When SnSiO4 (space group Pc) is calculated with PET-MAD-S 1.6 (machine-learned potential), the mean atomic volume is 17.3 Å³/atom.
We ran PET-OMat-S (machine-learned potential) on Mo5Ni (space group P-6m2) and found that its mean atomic volume is 15.2 Å³/atom.
When Ga2TeS (space group #69) (external pressure of 4.5 GPa) is calculated with PET-OMAD-S (machine-learned potential), the mean atomic volume is 21.1 Å³/atom.
We ran MACE-MPA-0 (machine-learned potential) on LaYTi2O6 (space group #123) and found that its mean atomic volume is 12.1 Å³/atom.
When PbMgSe2 (space group P3m1) is calculated with DFT (PBEsol), the mean atomic volume is 31.6 Å³/atom.
Experimentally, unstrained SnSe2 (P-3m1) has a volume of 25.74 Å³/atom (diffraction). We ran PBEsol+D3(BJ) on 1T-tin diselenide (space group #164) ((0001) in-plane biaxial strain of +2%) and found that its mean atomic volume is 24.1 Å³/atom.
When Pt2CuAl6 (space group #139) ((001) in-plane biaxial strain of +1.5%) is calculated with r²SCAN+SOC, the mean atomic volume is 16.9 Å³/atom.
When Si3Ge2Sn (space group #44) (-2.4% uniaxial deformation along [100]) is calculated with DFT (PBE), the mean atomic volume is 23.7 Å³/atom.
Measurements on Li3Pd (Fm-3m) find a volume of 14.80 Å³/atom (diffraction). We ran PW91 on Li3Pd (space group I4/mmm) and found that its mean atomic volume is 14.9 Å³/atom.
We ran DFT (PBEsol) on Bi2FeAlO6 (space group R3) (+1% biaxial strain in the (0001) plane) (remark: not the ground state) and found that its mean atomic volume is 11.9 Å³/atom.
We ran DFT (PBE) on Ni4GeSi3 (space group #146) and found that its mean atomic volume is 12.0 Å³/atom.
We ran DFT (PBE) on PtNiGeSi (space group #6) ((010) in-plane biaxial strain of +1%) and found that its mean atomic volume is 14.7 Å³/atom.
When YAu2Tl (space group #225) (external pressure of 0.5 GPa) is calculated with r2SCAN meta-GGA, the mean atomic volume is 21.7 Å³/atom.
Experiment gives YTaO4 (P2/c) a volume of 12.25 Å³/atom (diffraction). We ran MACE-MPA-0 (machine-learned potential) on M-yttrium tantalate and found that its mean atomic volume is 12.7 Å³/atom.
We ran DFT (PBE) on GeSi5 (space group #156) and found that its mean atomic volume is 20.9 Å³/atom.
We ran DFT-LDA on PbTiO2S (space group #123) and found that its mean atomic volume is 14.7 Å³/atom.